Computed values

crystal & space group & system & experimental value & method & remark & result \\
\hline
K4AuI2Cl & P2/m & - & - & MACE-MPA-0+D3(BJ) (machine-learned potential) & - & formation energy -1.45 eV/atom \\
InAl5AsSb5 & P3m1 & at 3 GPa & - & HSE06 & - & lowest optical phonon at the zone centre (negative if imaginary) 31.54 cm⁻¹ \\
InAlB2N4 & Pm & -2.25% uniaxial strain along [001] & - & LDA & - & calculated smallest direct gap 2.379 eV \\
La3Tl3S3TeSe2 & Cm & - & - & WC & - & electron effective mass 0.87 m_e \\
Sn4SiGe5 & Imm2 & -1% biaxial strain in the (010) plane & - & r2SCAN & - & lattice constant a 4.194 Å; lattice constant b 4.276 Å; lattice constant c 29.90 Å; density 5.365 g/cm³; mean distance to the nearest neighbour 2.551 Å; shortest distance from Si to its first shell of neighbours 2.464 Å \\
GaBr2I & P-1 & at 2 GPa & - & rVV10 & - & lowest optical phonon at the zone centre (negative if imaginary) 37.62 cm⁻¹ \\
Mo2W7 & P-3m1 & - & - & PBEsol & - & lowest optical phonon at the zone centre (negative if imaginary) 110.9 cm⁻¹; resistivity from phonons at 300 K (in the basal plane) 6.116 μΩ cm; resistivity from phonons at 300 K (along c) 5.893 μΩ cm; electron-phonon coupling constant λ 0.300; electrons' mean free path at 300 K 15.07 nm \\
double perovskite MgLa2GeO6 & - & at 20 GPa & - & PBEsol & - & calculated band gap 4.33 eV \\
BeSe (beryllium selenide) & P42/mnm & - & BeSe (F-43m): band gap 4.2 eV & DD-RSH-CAM & - & calculated band gap 4.22 eV \\
Cd2HgZnS4 & R3m & +1% uniaxial strain along [1-100] & - & PBEsol & - & energy relative to the unstrained cell 0.389 meV/atom; uniaxial stress, positive in tension 0.536 GPa \\
CuF3 (copper(III) fluoride) & P6322 & -3% biaxial strain in the (10-10) plane & - & PBEsol & without LO-TO splitting & highest zone-center phonon 540 cm-1 \\
InGa4P5 & R3m & -1% uniaxial strain along [0001] & - & r2SCAN & without LO-TO splitting & highest zone-center phonon 394 cm-1 \\
Hf4Au4InGa3 & P-43m & at 3 GPa & - & HSE06 & - & lattice constant a 6.241 Å; density 12.47 g/cm³; mean distance to the nearest neighbour 2.688 Å; shortest distance from Ga to its first shell of neighbours 2.688 Å; longest distance from Ga to its first shell of neighbours 2.688 Å; change in volume -2.149 % \\
GaAl4As2Sb3 & I-4m2 & - & - & PET-OMAD-S (machine-learned potential) & - & volume 26.5 Å³/atom \\
ZrZnPb2 & P4/mmm & at 1.5 GPa & - & PBEsol & without LO-TO splitting & highest zone-center phonon 167 cm-1 \\
LaCu2BiO2S2 & P4mm & - & - & HSE06 & doubtful & hole mass (harmonic mean over directions) 1.406 m_e \\
ScY3Ga2N6 & P3m1 & - & - & PBEsol & - & bulk modulus 125 GPa \\
Al5P2AsN2 & I-4m2 & - & - & PBEsol & - & volume 16.0 Å³/atom \\
K2La2SSe3 & P3m1 & - & - & GW (G0W0 from r²SCAN) & - & calculated band gap 3.57 eV \\
SO2 (sulphur dioxide) & Aea2 & at 2 GPa & SO2 (Aea2) at ambient pressure: volume 18.45 Å³/atom (143 K, diffraction) & r²SCAN+D3(BJ) & - & volume 15.3 Å³/atom \\
LaAlBr6 & Fm-3m & - & - & PBEsol+SOC & - & formation energy -1.53 eV/atom \\
RuPt & P-3m1 & - & - & HSE06 & - & density of states within about 0.2 eV of the Fermi level 0.954 states/eV per atom; mean Fermi velocity 5.068 10⁵ m/s \\
Al2Te3 (aluminium telluride) & I41md & - & - & PET-OMat-S (machine-learned potential) & - & lowest optical phonon at the zone centre (negative if imaginary) 37.18 cm⁻¹ \\
Cs3NaS & Pm-3m & - & - & B3PW91 & - & calculated band gap 1.16 eV \\